Simulation summary

compound; symmetry; expt.; theory; atomic volume [Å³ per atom]
TaTi2Ni3Al18; C2; -; DFT-HSE06; 14.9
PrCu9Cd2; P4/mbm; -; PET-OMat-S (machine-learned potential); 15.1
hexagonal lanthanum(III) oxide; -; La2O3 (Ia-3): volume 18.62 Å³/atom (diffraction); DFT-HSE06; 16.3
Zr3Pt; Pm-3n; -; r2SCAN-L; 20.3